{"compound": "monoclinic ZnBiS2I", "space_group": "C2/m", "method": "DFT-PBEsol", "formation energy from the elements [eV per atom]": -0.5}
{"compound": "LaMgNi2Ga2", "space_group": "P-3m1", "method": "r2SCAN+rVV10", "density of states within about 0.2 eV of the Fermi energy [states/eV per atom]": 0.565}
{"compound": "orthorhombic Ga3AsSb2", "space_group": "Pmm2", "method": "PET-OMat-S+D3(BJ) (machine-learned potential)", "mean κ_lat (T = 300 K) [W/(m·K)]": 13.60, "Tr(κL)/3 at 300 K with zero isotopic mass variance [W/(m·K)]": 13.79}
{"compound": "monoclinic LaGaOSeS", "space_group": "P2_1/m", "method": "DFT-PBEsol", "bulk modulus B0 [GPa]": 80}
{"compound": "orthorhombic Hf2CN", "space_group": "Pmma", "method": "DFT-PBEsol", "formation energy from the elements [eV per atom]": -1.3}
{"compound": "zinc-blende GaSb", "space_group": "F-43m", "system": "+4.5% shear strain between [110] and [001]", "method": "DFT (r2SCAN)", "remark": "without LO-TO splitting", "highest-frequency Γ mode without LO–TO splitting [1/cm]": 228, "expt.": "GaSb (F-43m): highest zone-centre phonon = 226 cm⁻¹ (by Raman scattering, on a bulk sample)"}
{"compound": "trigonal ScSnIO6", "space_group": "P312", "system": "+2.4% (0001) biaxial strain", "method": "DFT-PBEsol", "remark": "doubtful: two programs disagree under PBEsol", "εs": 43}
{"compound": "orthorhombic SrRhNi", "space_group": "Imma", "method": "DFT-PBEsol", "formation energy from the elements [eV per atom]": -0.1}
{"compound": "trigonal In3Ga3As4Sb2", "space_group": "P3m1", "method": "DFT-PBEsol", "GH [GPa]": 28.60, "E_Hill [GPa]": 73.05, "stiffness matrix element C11 [GPa]": 96.71, "stiffness matrix element C12 [GPa]": 34.74, "stiffness matrix element C13 [GPa]": 29.68, "stiffness matrix element C33 [GPa]": 110.3}
{"compound": "Mg3ZnO4", "space_group": "C2/m", "system": "at 6 GPa", "method": "PET-OMat-S (machine-learned potential)", "volume [Å3/atom]": 9}
{"compound": "TiNi5", "space_group": "Cmmm", "system": "-2% uniaxial strain along [001]", "method": "DFT-PBEsol", "volume [Å3/atom]": 11}
{"compound": "orthorhombic AgHS", "space_group": "Aem2", "method": "HSE06+D3", "lowest zone-center optical phonon frequency (negative if imaginary) [1/cm]": 50.35}
{"compound": "orthorhombic Rh2In3Sn", "space_group": "Fmm2", "method": "DFT-PBEsol", "volume [Å3/atom]": 19}
{"compound": "AgHg2InSe4", "space_group": "I-42m", "method": "hybrid DFT (HSE06)", "volume [Å3/atom]": 29}
{"compound": "La2Y2O4TeSe", "space_group": "Amm2", "method": "DFT (r2SCAN)", "εs": 27}
{"compound": "cubic TiPd2In", "space_group": "Fm-3m", "method": "DFT (r2SCAN)", "crystallographic density Dx [g/cm^3]": 9.472, "mean distance to the closest neighbouring atom [Å]": 2.776, "lattice parameter a [Å]": 6.410, "average nearest-neighbor distance at the 8-coordinate Pd site [Å]": 2.776, "expt.": "a = 6.365 Å"}